Calculated properties

Compound; Symmetry; Theory; Remark; Magnetic moment [μ_B/atom]; observed
CsNa2Ti30Mo6N39; #147; DFT (r2SCAN); -; 0.00; -
FePd; #12; DFT (r2SCAN); -; 1.71; FePd (alloy, Fm-3m): saturation moment per atom 1.685 μB (magnetic induction)
ordered WTe1.5Se0.5; #194; r²SCAN+rVV10; -; 0.00; -
K4(HNO3)3(NO3)4; #1; r²SCAN+rVV10; -; 0.00; -
W2ReSi6; C2/m; DFT (r2SCAN); -; 0.00; -
Hg2Zn; #194; r²SCAN+rVV10; -; 0.00; -
BiSbSe2S; #12; r²SCAN+D4; -; 0.00; -
Zn15Ti16RuO48; #146; HSEsol; -; 0.00; -
AgCdBeAlS4; #7; r²SCAN+rVV10; -; 0.00; -
ScVC2; #194; DFT (r2SCAN); -; 0.00; -
TlLuO2; #166; DFT (r2SCAN); -; 0.00; -
Sc2Si2Te3Se2S; #1; r²SCAN+rVV10; -; 0.00; -
NiTe2O5; #60; r²SCAN+U; -; 0.00; -
K3SnBS5; P-1; r²SCAN+rVV10; -; 0.00; -
Co2Ni2Zn; #139; DFT (r2SCAN); -; 0.00; -
Tl2Nb3HS6; P63/mcm; DFT (r2SCAN); -; 0.00; -
Y2PtGe; #38; DFT (r2SCAN); -; 0.00; -
Fe3Zn; Fm-3m; DFT (r2SCAN); -; 1.98; -
MoSi2O7; #13; r²SCAN+U+rVV10; -; 0.00; -
Mn4Sc3HfTi8O24; R3; DFT (r2SCAN); the magnetic order is undecided; 0.38; -
CaNiBN; P4/nmm; DFT (r2SCAN); -; 0.00; -
La8PtTa6MoO32; P1; DFT (r2SCAN); -; 0.00; -
full-Heusler Fe2NbGa; -; r²SCAN+rVV10; -; 0.00; -
SbAsO4; #14; hybrid DFT (HSE06); -; 0.00; -